## Hg1 O2 Zn1 (P3m1)
SevenNet-l3i5 (machine-learned potential) results
ΔH_f: -0.7 eV per atom

## Cd1 In2 O6 Sn1 (P6̄m2)
optB88-vdW results
remark: doubtful: it includes the strain energy of another functional's geometry
ΔH_f: -1.5 eV per atom

## Ag6 In1 Sn1 (P4/mmm)
DFT (LDA) results
ΔH_f: 0.0 eV per atom

## N5 Nb4 Ta1 (R3̄m)
DFT (PBE) results
ΔH_f: -1.0 eV per atom

## Hf2Ta3WC6 (Cm)
RPBE results
remark: doubtful: it includes the strain energy of another functional's geometry
ΔH_f: -0.6 eV per atom

## alpha-TeO₂
SevenNet-l3i5 (machine-learned potential) results
ΔH_f: -1.0 eV per atom
experiment: formation enthalpy = -322.7 kJ/mol (298.15 K)

## Cd1 Pb1 Te2 (R3̄m)
DFT (PBE) results
ΔH_f: -0.3 eV per atom

## Bi1 Li2 Nb1 O6 (R3)
RPBE results
remark: doubtful: it includes the strain energy of another functional's geometry
ΔH_f: -1.7 eV per atom